First-principles data

formula; space group; functional; refractive index in HSE06; birefringence in HSE06; experiment
orthorhombic gadolinium scandium oxide; -; HSE06, on the structure from r2SCAN, of the electrons alone, at long wavelengths; 2.051; 0.049; GdScO3 (Pnma): refractive index = 2.17 (film, ellipsometry at 400 nm)
lithium cadmium borate; P-1; HSE06, on the structure from r2SCANh, of the electrons alone, at long wavelengths; 1.727; 0.088; -
stannite-type CuZn2InSe4; -; HSE06, on the structure from r2SCAN+rVV10, of the electrons alone, at long wavelengths; 2.631; 0.021; -
SrLaMnSbO6; Pc; HSE06, on the structure from r2SCAN+U, of the electrons alone, at long wavelengths; 2.006; 0.018; -
ordered Mg0.875Cd0.0625Zn0.0625O; P4/mmm; HSE06, on the structure from r2SCANh, of the electrons alone, at long wavelengths; 1.778; 0.012; -
Y2FeSbO7; Imma; HSE06, on the structure from r2SCAN+U, of the electrons alone, at long wavelengths; 2.050; 0.077; -
chalcopyrite zinc silicon diarsenide; -; HSE06, on the structure from r2SCAN+rVV10, of the electrons alone, at long wavelengths; 3.196; 0.025; refractive index = 3.19 (chalcopyrite, at 10600 nm)
schiavinatoite (NbBO4); -; HSE06, on the structure from r2SCAN+rVV10, of the electrons alone, at long wavelengths; 2.245; 0.000; -
TiGe2O6; P42/mnm; HSE06, on the structure from r2SCANh, of the electrons alone, at long wavelengths; 2.132; 0.142; -
B4 zinc(II) oxide; -; HSE06, on the structure from B3LYP, of the electrons alone, at long wavelengths; 1.941; 0.015; refractive index = 2.029 (wurtzite, 300 K, one of two principal indices), size of the birefringence = 0.016 (zincite, at 589 nm, uniaxial positive)
ordered BeSiAs0.5P1.5; C2; HSE06, on the structure from r2SCANh, of the electrons alone, at long wavelengths; 2.929; 0.024; -
calcium metagermanate wollastonite; -; HSE06, on the structure from r2SCAN, of the electrons alone, at long wavelengths; 1.684; 0.027; -
Bi2Ga4O9; Pbam; HSE06, on the structure from r2SCANh, of the electrons alone, at long wavelengths; 2.014; 0.060; refractive index = 2.172 (at 580 nm, greatest principal value, prism method)
Zn2Si3O8; P4_332; HSE06, on the structure from r2SCAN, of the electrons alone, at long wavelengths; 1.774; 0.000; -
cubic Sc2O3; Ia-3; HSE06, on the structure from r2SCAN, of the electrons alone, at long wavelengths; 1.978; 0.000; refractive index = 1.91
icosahedral boron arsenide (B6As); -; HSE06, on the structure from r2SCAN+rVV10, of the electrons alone, at long wavelengths; 2.670; 0.032; -
Li3B3As2O9; P2_1/c; HSE06, on the structure from r2SCANh, of the electrons alone, at long wavelengths; 1.748; 0.184; -
inverse spinel NFO; Imma; HSE06, on the structure from r2SCAN+U, of the electrons alone, at long wavelengths; 2.311; 0.064; NiFe2O4 (trevorite, Fd-3m): refractive index = 2.3 (at 589 nm)